Computed values

columbite-type MgV2O6 [Pbcn]
functional: r2SCAN
enthalpy of formation: -2.65 eV per atom
expt.: MgV2O6 (C2/m): formation enthalpy -2.5353 eV/atom (298 K)

monoclinic Ag2 F4 Ni1(0 1 1) surface [P21/c]
functional: r2SCAN
specific surface energy: 0.52 J m-2

tetragonal Co1 Ga5 Sm1 [P4/mmm]
functional: r2SCAN
atomic volume: 17.4 Å³ per atom

tetragonal ordered Hg0.5Cd0.5Te [P-4m2]
functional: r2SCAN+rVV10
theoretical density: 6.80 g cm⁻³
formation energy with respect to competing phases: 5 meV atom⁻¹
cohesive energy (E_coh): 2.10 eV per atom

tetragonal Hf4 Mn1 Sb2 Zr1 [I4/mcm]
functional: r2SCAN
calculated bandgap: 0.00 eV

orthorhombic Ag1 Ba1 Tb1 Te3 [Cmcm]
functional: HSE06
remark: 4f levels left out
calculated smallest direct gap: 1.65 eV
calculated electronic band gap E_g with SOC included: 1.13 eV

orthorhombic Co1 Nb1 V1 [Amm2]
functional: r2SCAN
net magnetic moment μ: 0.00 Bohr magnetons per atom

SrCo2O4 [Pmmn]
functional: r2SCAN
shear modulus: 70 GPa
Young's modulus (Y): 182 GPa

CrO3 [Ama2]
functional: r2SCAN
theoretical density: 2.82 g cm⁻³
formation energy with respect to competing phases: 38 meV atom⁻¹
cohesive energy (E_coh): 4.64 eV per atom
expt.: density 2.82 g/cm³ (single crystal, X-ray density, X-ray diffraction), cohesive energy 4.4911 eV per atom (rhombic, 0 K)

monoclinic Mn1 Pb7 Sn8 Te16 [Cm]
functional: r2SCAN
bulk modulus B: 32 GPa

chalcostibite CuSbS2
functional: HSE06
calculated bandgap: 1.59 eV
expt.: optical gap 1.5 eV (surface oxidised to antimony oxide, optical measurements)

orthorhombic Ba2 Nb2 O7 [Cmc21]
functional: HSE06
calculated smallest direct gap: 5.00 eV
calculated electronic band gap E_g with SOC included: 4.43 eV
theoretical density: 5.71 g cm⁻³
formation energy with respect to competing phases: -1 meV atom⁻¹

tetragonal B1 Li1 O2 [I-42d]
functional: HSE06
calculated bandgap: 9.20 eV
expt.: B1 Li1 O2 (P21/c): optical gap 7.56 eV (vacuum-UV transmission cutoff)

rhombohedral Bi1 Ge3 Li1 Te5 [R3m]
functional: r2SCAN
theoretical density: 6.22 g cm⁻³
formation energy with respect to competing phases: 59 meV atom⁻¹
cohesive energy (E_coh): 2.93 eV per atom

hexagonal Ni1 P2 W1(0001) surface [P63/mmc]
functional: r2SCAN
remark: on (0001), nearest to Ni
activation barrier E_a for H2S(ads) dissociation calculated with the r2SCAN functional: 0.12 eV

cubic Fe1 Mn6 N2 Sn1 [Fm-3m]
functional: r2SCAN
atomic volume: 12.6 Å³ per atom

monoclinic Rh4 Si5 [P21/m]
functional: r2SCAN
atomic volume: 14.1 Å³ per atom

trigonal Nb18 O36 Os1 Ti5 [P3]
functional: r2SCAN+U
theoretical density: 5.65 g cm⁻³
formation energy with respect to competing phases: 91 meV atom⁻¹

tetragonal Ag1 Hg2 In1 Te4 [I-42m]
functional: r2SCAN with spin-orbit coupling
E_inv (r2SCAN, negative for inverted bands): -0.13 eV

orthorhombic Rh2 Ti1 [Pnma]
functional: r2SCAN
net magnetic moment μ: 0.00 Bohr magnetons per atom

monoclinic Ca2 Ni3 O8 [C2/m], face: (1 0 0)
functional: r2SCAN+U
average surface energy γ_avg of the Wulff particle: 1.23 J m-2
proportion of the equilibrium particle surface occupied by the dominant facet type: 37 %
flatness of the Wulff polyhedron: 1.19
elongation of the Wulff shape: 1.14
sphericity of the equilibrium crystal shape: 0.92
formation energy of a 5 nm nanoparticle: -1.480 eV per atom

tetragonal Al1 As3 In2 [I-4m2]
functional: r2SCAN
ion-clamped dielectric constant (r²SCAN): 10.56

orthorhombic N4 Pr1 Ta2 [Cmcm]
functional: r2SCAN
enthalpy of formation: -1.44 eV per atom

rhombohedral ordered Ga0.5Al0.5As0.5P0.5(11-20) surface [R3m]
functional: r2SCAN
E_vac − E_VBM: 5.51 eV

cubic Mg1 O2 [Pa-3], P(O)
functional: the study of a defect (r2SCAN, against HSE06's band edges, with one trapped carrier's self-interaction removed)
defect formation energy E_f (E_F at midgap, most favorable chemical potentials): 5.63 eV

orthorhombic La1 O1 Se1 [Cmce]
functional: HSE06
calculated bandgap: 1.38 eV

monoclinic Ag2 Ge1 S3 [P21/c]
functional: r2SCAN
shear modulus: 13 GPa
Young's modulus (Y): 35 GPa

tetragonal Se4 Sm2 Sr1(1 1 2) surface [I-42d]
functional: r2SCAN+rVV10
specific surface energy: 0.82 J m-2

tetragonal Ga2 S1 Si1(1 1 0) surface [I-42d]
functional: r2SCAN+rVV10
electron affinity E_ea calculated with a semilocal XC functional: 3.74 eV
depth of the valence band maximum below the vacuum level in semilocal DFT: 5.42 eV

Bi2Mg4O9 [P-3c1], interstitial Ni
functional: the study of a defect (r2SCAN, against HSE06's band edges)
defect formation energy E_f (E_F at midgap, most favorable chemical potentials): 0.94 eV
formation energy of the interstitial with the Fermi level at midgap, referenced to the pure element: -2.23 eV

tetragonal Be1 Hg3 Se4(1 0 1) surface [I-42m]
functional: r2SCAN+rVV10
specific surface energy: 0.43 J m-2

zinc-blende BP
functional: r2SCAN
enthalpy of formation: -0.48 eV per atom
expt.: formation enthalpy -27.6 kcal/mol (cubic, 298 K)